Simulation summary

Hf3Sb [I-4], (110) surface, 15.7 Å film | DFT-PBEsol | density of states within about 0.2 eV of the Fermi level: 0.870 states/eV per atom
LaScO₃ [R3c] | DFT-HSE06 | volume: 13.4 Å³ per atom [measured: LaScO3 (Pnma): volume = 13.31 Å³/atom (diffraction)]
In₃P₂Sb [Cm], zinc replacing indium (site 6 of 6), 1 in 18 | DFT-PBEsol (remark: doubtful) | substitution energy: 0.05 eV
fluorite-type PtAl₂ [Fm-3m], indium replacing platinum, 1 in 16 | r2SCAN+SOC | density of states within about 0.4 eV of the Fermi level: 0.360 states/eV per atom
Cd4Al6O12S [I-43m] | MS1 | calculated widest gap near the Fermi level: 3.329 eV | calculated gap between filled and empty levels: 3.329 eV
BaSr₂CaTe₄ [P2/m], antimony replacing tellurium (next to 1 Ba, 2 Ca and 3 Sr), 1 in 16 | DFT-HSE06 | lattice constant a: 8.259 Å | lattice constant b: 4.756 Å | lattice constant c: 8.194 Å | mean distance from the doped site to its 6 nearest neighbours: 3.382 Å | change in volume per atom: 0.203 %
MnCo4Ni4, (100) film, about 11 Å thick (on the ordered crystal's own axes), with Pd for the outermost Ni | DFT-PBEsol | net magnetic moment: 1.34 μB per atom
BaSnNb₂O₈ [P-1], neutral oxygen-site vacancy (site 1 of 3), 36-atom cell | DFT-HSE06 | calculated widest gap near the Fermi level: 3.901 eV | calculated gap between filled and empty levels: 3.901 eV
Sr3Mn2FeO9 [P3m1], Na substituting for Sr (site 2 of 3), 1 in 9 | DFT-r2SCAN (remark: doubtful) | density of states within about 0.4 eV of the Fermi level: 0.191 states/eV per atom
KCrS2 [P-3m1], (10-10) surface, 9.3 Å film | HSE12 | electron affinity: 3.03 eV
ScInGaN3 [C2], neutral Sc-on-In antisite (site 1 of 2), 36-atom cell | HSE12s | calculated widest gap near the Fermi level: 3.290 eV | calculated gap between filled and empty levels: 3.290 eV
Sc4Rh8Zn2InGe [C2/m] | DFT-HSE06 | formation energy: -1.09 eV per atom